Calculated properties

Task: estimate the revTPSS result for CoNiSi4 (R-3m) (+0.75% uniaxial strain along [0001]).
Answer: density of states N(E) averaged over approximately E_F ± 0.2 eV 0.177 states/eV per atom

Q: What does r2SCAN+D3(BJ) give for 2H-WSe2 (P63/mmc) (remark: without LO-TO splitting)?
A: The highest optical phonon frequency at Γ is 311 cm-1.
Measurements on it find a highest zone-centre phonon of 310 cm⁻¹ (resonant Raman scattering).

Task: estimate the DFT (PBEsol) result for cubic Cr3Ge (Pm-3m).
Answer: average volume per atom 12 A^3/atom

Task: estimate the DFT (PBE) result for Cr3O4 (Fd-3m) (at 8 GPa).
Answer: density of states N(E) averaged over approximately E_F ± 0.4 eV 0.351 states/eV per atom, spin polarisation in the vicinity of the Fermi level -94.45 % and largest local magnetic moment (spin contribution) 2.882 μ_B

Q: What does rigid-ion Morse (force field) give for cubic barium titanate (Pm-3m) (under biaxial strain of -3% in the (110) plane)?
A: The average volume per atom is 12 A^3/atom.
Experiment gives unstrained BaTiO3 (Pm-3m) a volume of 12.87 Å³/atom (diffraction).

Q: What does MEAM (force field) give for tetragonal MnFeNi2 (P4/mmm) (under biaxial strain of -1% in the (001) plane)?
A: The E(ε) − E(0) is 1.600 meV per atom and the mean in-plane stress (negative in compression) is -2.231 GPa.

Q: What does r2SCAN meta-GGA give for tetragonal titanium aluminide (P4/nmm) (-0.5% uniaxial deformation along [100])?
A: The average volume per atom is 16 A^3/atom.

Q: What does PET-OMAD-S (machine-learned potential) give for HgTi3 (Pm-3m)?
A: The incompressibility is 120 GPa.

Task: estimate the DFT (PBE) result for Al3As2Sb (P3m1) (remark: doubtful: it includes the strain energy of another functional's geometry).
Answer: E_f -0.3 eV atom⁻¹

Q: What does LAK give for rhombohedral SrLa2TiO6 (R32)?
A: The electron band mass is 1.15 m0.

Q: What does PBE0 give for tetragonal Pb2TiSnO6 (P4/mmm)?
A: The computed bandgap energy is 3.8 eV.

Q: What does DFT (PBE) give for rhombohedral NaTiNBr (R3m) (under biaxial strain of -1% in the (11-20) plane)?
A: The net spin moment is 0.2 μB per atom.

Task: estimate the MACE-MPA-0+D3(BJ) (machine-learned potential) result for layered hexagonal aluminum nitride (-1.2% uniaxial deformation along [0001]).
Answer: E(ε) − E(0) 1.031 meV per atom and axial stress under uniaxial loading (tensile positive) -2.886 GPa

Task: estimate the Stillinger-Weber (force field) result for Cd6S3Se2Te (P3m1) (+0.75% biaxial strain in the (0001) plane).
Answer: average volume per atom 27 A^3/atom

Task: estimate the DFT (PBEsol) result for tetragonal CSi3 (P-4m2).
Answer: minimum optical phonon frequency ω_min at the Γ point (imaginary modes negative) 178.8 cm-1

Q: What does DFT-LDA give for tetragonal germanium disulfide (P4_2/nmc)?
A: The average volume per atom is 21 A^3/atom.
As measured, GeS2 (I-42d) has a volume of 22.88 Å³/atom (diffraction).